Simulation summary

Within rVV10, a 2D sheet of Gd1 Te3 [Cmcm, no. 63] (2-layer slab) is found to have a maximum atom-resolved spin moment of 6.980 μB.
A 2D sheet of Se2 V1 was studied in r²SCAN+rVV10, where its maximum atom-resolved spin moment equals 1.137 μB.
The (100) surface of Cs2NiBr5 [I4mm] (15.0 Å film) was studied in DFT-PBEsol, where its maximum atom-resolved spin moment equals 0.655 μB.
Within DFT (r2SCAN), Br2 Cl2 Re1 [Immm, no. 71] is found to have a maximum atom-resolved spin moment of 1.496 μB.
A Cl-for-O substitution in a sheet of Ni1 O2 (on 1 of 24 sublattice sites) was studied in DFT (r2SCAN) (remark: doubtful: differences from other cells or methods may come from unequal k-meshes, smearings or other settings), where its maximum atom-resolved spin moment equals 0.295 μB.
Within DFT (LDA), Al1 O3 V1 [P2₁/m, no. 11] (remark: not the ground state) is found to have a maximum atom-resolved spin moment of 2.123 μB.
Cl5 Cs2 Ni1 [I4mm, no. 107] was studied in r²SCAN50, where its maximum atom-resolved spin moment equals 1.559 μB.
Within hybrid DFT (HSE06), the (311) surface of L12 CrPt₃ [Pm3̄m, no. 221] (5.8 Å thick film) (remark: doubtful: the result may have an error that comes from the set-up or the analysis) is found to have a maximum atom-resolved spin moment of 3.525 μB.
The (110) surface of As2 Cr1 [Cmc2₁, no. 36] (8.8 Å thick film) was studied in DFT-PBEsol (remark: doubtful), where its maximum atom-resolved spin moment equals 2.479 μB.
Cs4 O4 Ru1 [C2/m, no. 12] was studied in r²SCAN+rVV10, where its maximum atom-resolved spin moment equals 1.122 μB.
Within HSE03, the (112̄0) surface of Cr1 Na1 Se2 [R3m, no. 160] (5.6 Å thick film) is found to have a maximum atom-resolved spin moment of 3.474 μB.
The (112̄0) surface of Cl6 Cs1 In1 V1 [P312, no. 149] (6.5 Å thick film) was studied in DFT (LDA) (remark: not the ground state), where its maximum atom-resolved spin moment equals 2.918 μB.
The (101̄1) surface of ilmenite-type NaMnCl₃ (16.2 Å thick film) was studied in r²SCAN+rVV10 (remark: doubtful: the result may have an error that comes from the set-up or the analysis), where its maximum atom-resolved spin moment equals 4.575 μB.
Na2H2Ni3P2O10 [P-1] was studied in DFT (r2SCAN), where its maximum atom-resolved spin moment equals 1.689 μB.
When Cl1 K1 Mo1 O5 P1 (C2/m) is measured, the ordered moment is 0.54 μB (for Mo, 1.5 K, neutron powder diffraction). Within HISS, Cl1 K1 Mo1 O5 P1 [P4/nmm, no. 129] is found to have a maximum atom-resolved spin moment of 0.515 μB.
Within CAM-B3LYP, Sb substituting for Se (site 2 of 4) in AgBSe2 [P1] (1 in 16) (remark: doubtful: differences from other cells or methods may come from unequal k-meshes, smearings or other settings) is found to have a maximum atom-resolved spin moment of 0.210 μB.
A neutral Ga-site vacancy in Al1 Ga1 Mg3 N4 [Cc, no. 9] (simulation box of 36 atoms) was studied in BEEF-vdW, where its maximum atom-resolved spin moment equals 0.294 μB.
As measured, NaNiF3 (orthorhombic, Pnma) has an ordered moment of 2 μB (for Ni, 4.2 K). NaNiF3 [Cmcm] was studied in mBJ (remark: not the ground state), where its maximum atom-resolved spin moment equals 1.868 μB.
A neutral Se vacancy (5-fold site) in Ca6ZrSe8 [Fm-3m] (30-atom cell) was studied in DFT (r2SCAN), where its maximum atom-resolved spin moment equals 0.316 μB.
Within HSE12, a (112̄0) surface slab of La1 Pd2 Sb2 Zr1 (approximately 9 Å thick, indexed in the ordered unit cell, with Gd on the outermost La sites) is found to have a maximum atom-resolved spin moment of 7.242 μB.
Ba2 Cu1 O7 Si2 [P4̄2₁m, no. 113] was studied in r²SCAN-L, where its maximum atom-resolved spin moment equals 0.653 μB.
A 2D sheet of Cr1 I1 Te2 [C2/m, no. 12] (2-layer slab) was studied in DFT (LDA), where its maximum atom-resolved spin moment equals 3.493 μB.
Sc2CoGa [Fm-3m] was studied in PBEsol+SOC (remark: not the ground state; doubtful), where its maximum atom-resolved spin moment equals 0.276 μB.
Experiment gives Ba2 Co1 La2 O12 Te2 (R-3) an ordered moment of 0.63 μB (for Co, 1.6 K, powder neutron diffraction). Within PBEsol+SOC, Ba2 Co1 La2 O12 Te2 [R3̄, no. 148] is found to have a maximum atom-resolved spin moment of 2.549 μB and a max. abs. orbital moment on a single atom of 0.161 μB.
Within hybrid DFT (HSE06), Ca1 Ir1 O4 [C2/c, no. 15] is found to have a maximum atom-resolved spin moment of 0.448 μB.
Ba12 Ni4 O15 Si1 [C2, no. 5] was studied in r²SCAN+rVV10, where its maximum atom-resolved spin moment equals 1.418 μB.
Within vdW-DF-cx+U+SOC, a 2D sheet of Br2 Co1 [P3̄m1, no. 164] (1L nanosheet) is found to have a maximum atom-resolved spin moment of 2.640 μB and a max. abs. orbital moment on a single atom of 0.153 μB.
A sheet of HfVSnS6 [Cm] (2 layers) was studied in rVV10, where its maximum atom-resolved spin moment equals 1.009 μB.
Within DFT-PBEsol, the (112̄0) surface of Cr1 Cu1 S2 [R3m, no. 160] (6.9 Å thick film) is found to have a maximum atom-resolved spin moment of 2.897 μB.
Within hybrid DFT (HSE06), M-type GdTaO₄ is found to have a maximum atom-resolved spin moment of 6.937 μB.
Within SCAN+rVV10, Cd4 Fe1 O1 Se4 [I4̄, no. 82] is found to have a maximum atom-resolved spin moment of 3.437 μB.
The (10-10) surface of KFeMo2O8 [P-3m1] (14.8 Å film) was studied in HSE12, where its maximum atom-resolved spin moment equals 4.268 μB.